First-principles data

Within r²SCAN, hexagonal AlInSc2O6 [P-6m2] is found to have a computed band gap of 3.02 eV.

trigonal Zn3HgS4 [P3m1] was studied in GW (G0W0@PBE), where its computed band gap equals 1.45 eV.

Within HSE06@PBE, cotunnite-type SnCl2 [Pnma] (+1.5% equibiaxial strain in (100)) is found to have a computed band gap of 3.93 eV. Experimentally, unstrained SnCl2 (Pnma) has a band gap of 3.9 eV (300 K, diffuse reflectance).

MgZnO2 [P4/mmm] (+2% uniaxial strain along [100], other dimensions held) was studied in HSE06, where its computed band gap equals 3.47 eV. When Mg0.5Zn0.5O (alloy) is measured, the band gap is 4.5 eV (film, metastable solid solution).

An ultrathin sheet of Mg2GeBr6 (in the Mg2SnBr6 lattice) was studied in HSE06@PBE, where its computed band gap equals 3.98 eV.

hexagonal MoW3S8 [P-6m2] (-1.5% equibiaxial strain in (0001)) was studied in HSE06@PBE, where its computed band gap equals 1.34 eV. As measured, Mo0.25W0.75S2 (alloy, P63/mmc) has a band gap of 2.27 eV (1 layer, 300 K, scanning tunnelling spectroscopy).

Within LDA, triclinic As2S3 [P-1] (-2.25% [100] uniaxial strain) is found to have a computed band gap of 1.51 eV. Experiment gives unstrained As2S3 (amorphous) an optical gap of 2.32 eV (Tauc plot).

An ultrathin sheet of GaIn3S4 (in the In3GaSe4 lattice) was studied in HSE06@PBE, where its computed band gap equals 2.01 eV.